compound & space group & case & method & computed VBM–CBM gap [eV] & measured \\
\hline
hcp Tb & P63/mmc & (0001) surface, 5.6 Å film & r2SCAN meta-GGA & 0.00 & bulk Tb (P63/mmc): band gap 0 eV (a metal, no gap) \\
LiPd2Sb & Fm-3m & - & WC & 0.00 & - \\
Sr$_{3}$CaHf$_{2}$Sn$_{2}$O$_{12}$ & P$\bar{4}$, no. 81 & - & PBE0 & 6.63 & - \\
WSeS & P$\bar{3}$m1, no. 164 & atomically thin sheet, thickness of 2 layers & HSE06@PBE & 1.84 & WSeS (P3m1): optical gap 1.84 eV (film, 1 layer, photoluminescence band centre) \\